DFT results

Formula	Space group	Method	Volume per atom [Å³ per atom]	lab value
tetragonal spinel lithium zinc niobate	-	revPBE	11.7	volume = 11.07 Å³/atom (293 K, diffraction)
full-Heusler Ni2HfSn	-	HSEsol	14.7	volume = 15.19 Å³/atom (diffraction)
monoclinic AlVTe2O8	No. 14	AM05	13.3	volume = 13.05 Å³/atom (298 K, diffraction)
MnNi	P4/mmm	revPBE+D3	11.2	volume = 11.89 Å³/atom (diffraction)
cubic cesium lead chloride	-	r2SCAN+D3	35.9	volume = 35.22 Å³/atom (diffraction)
willemite (zinc silicate)	-	SCAN	12.3	volume = 12.52 Å³/atom (diffraction)
cubic strontium nitrate (Sr(NO3)2)	No. 205	BEEF-vdW	14.1	volume = 13.23 Å³/atom (diffraction)
rutile iron(II) fluoride	-	rVV10	12.3	volume = 12.16 Å³/atom (diffraction)
ZrSi2	Cmcm	PBEsol	16.3	volume = 16.71 Å³/atom (diffraction)
rutile-type iridium oxide	-	PBE0	10.4	volume = 10.68 Å³/atom (diffraction)
rhombohedral rubidium metaborate (RbBO2)	No. 167	B3LYP	17.1	volume = 16.12 Å³/atom (293 K, diffraction)
tetragonal Rh2TiSn	No. 139	PET-OMat (a learned potential that was trained on PBE), at its own relaxed structure and not DFT's	15.8	-